Task: estimate the r²SCAN result for O5Rb4Rh (space group I4).
Answer: average volume per atom 20 Å^3/atom

Task: estimate the r2SCAN+rVV10 result for LiSrAlSb2 (space group P3m1).
Answer: average volume per atom 28 Å^3/atom

Q: What does r²SCAN give for Na3CuC4 (space group I-4m2)?
A: The average volume per atom is 17 Å^3/atom.

Q: What does GGA-PBE give for bcc Ca?
A: The average volume per atom is 42 Å^3/atom.
Measurements on Ca (Fm-3m) find a volume of 43.63 Å³/atom (299 K, diffraction).

Task: estimate the r2SCAN+rVV10 result for Bi8B27O36F9 (space group P1).
Answer: average volume per atom 13 Å^3/atom

Q: What does PBE+U give for Ni9O10 (space group C2/m)?
A: The average volume per atom is 10 Å^3/atom.

Q: What does r2SCAN+rVV10 give for CsORb (space group P21/m)?
A: The average volume per atom is 28 Å^3/atom.

Q: What does r²SCAN give for BeOsSi (space group Pnma)?
A: The average volume per atom is 11 Å^3/atom.

Task: estimate the r2SCAN+U result for Cr3F9K2 (space group Cm).
Answer: average volume per atom 14 Å^3/atom

Task: estimate the r2SCAN+rVV10 result for CaN6 (space group Fddd).
Answer: average volume per atom 13 Å^3/atom

Task: estimate the r²SCAN result for Ba2CuH2O4 (space group P21/m).
Answer: average volume per atom 15 Å^3/atom

Q: What does r2SCAN+U give for CoLaO3 (space group R-3c)?
A: The average volume per atom is 12 Å^3/atom.
In the lab, CoLaO3 (Pm-3m) shows a volume of 11.15 Å³/atom (diffraction).

Task: estimate the r²SCAN result for C4K2Pd (space group P-3m1).
Answer: average volume per atom 25 Å^3/atom

Task: estimate the GGA-PBE result for CN2O2Y2 (space group P-3m1).
Answer: average volume per atom 14 Å^3/atom

Task: estimate the r²SCAN result for DyGa3Ge3 (space group R3).
Answer: average volume per atom 22 Å^3/atom

Task: estimate the r2SCAN+U result for RbFe2F7 (space group P4/mbm).
Answer: average volume per atom 15 Å^3/atom

Task: estimate the r2SCAN+U result for Co2NaO6Te (space group Fdd2).
Answer: average volume per atom 11 Å^3/atom

Task: estimate the r²SCAN result for AuKSe (space group Cmcm).
Answer: average volume per atom 30 Å^3/atom
In the lab, AuKSe (Cmcm) shows a volume of 29.27 Å³/atom (diffraction).

Q: What does r²SCAN give for Mg2NiAl (space group C2/m)?
A: The average volume per atom is 17 Å^3/atom.

Q: What does r2SCAN+rVV10 give for Cr3Rb2S4 (space group Cm)?
A: The average volume per atom is 24 Å^3/atom.

Q: What does r²SCAN give for Ga2Lu4O (space group I4/mmm)?
A: The average volume per atom is 21 Å^3/atom.

Q: What does GGA-PBE give for LaIrC (space group P213)?
A: The average volume per atom is 17 Å^3/atom.

Q: What does GGA-PBE give for BiTh (space group Pm-3m)?
A: The average volume per atom is 31 Å^3/atom.

Q: What does r²SCAN give for AuNaTaTe3 (space group P21/m)?
A: The average volume per atom is 27 Å^3/atom.

Task: estimate the r²SCAN result for Ba2O6ReZr (space group I4/mcm).
Answer: average volume per atom 14 Å^3/atom

Task: estimate the GGA-PBE result for Cl4CsLu (space group P2/c).
Answer: average volume per atom 38 Å^3/atom

Task: estimate the r²SCAN result for CeB6 (space group Pm-3m).
Answer: average volume per atom 10 Å^3/atom
Experiment gives it a volume of 10.14 Å³/atom (298 K, diffraction).

Q: What does HSE06+D3 give for AuCO3Rb (space group Cmmm)?
A: The average volume per atom is 16 Å^3/atom.

Q: What does GGA-PBE give for Mn2Co4InSb (space group P4/mmm)?
A: The average volume per atom is 13 Å^3/atom.

Task: estimate the r²SCAN result for C3CsFeN3 (space group R3m).
Answer: average volume per atom 16 Å^3/atom

Q: What does r²SCAN give for AlCa2O6Sb (space group P21/c)?
A: The average volume per atom is 11 Å^3/atom.

Task: estimate the r²SCAN result for AuC2CuN2 (space group Immm).
Answer: average volume per atom 16 Å^3/atom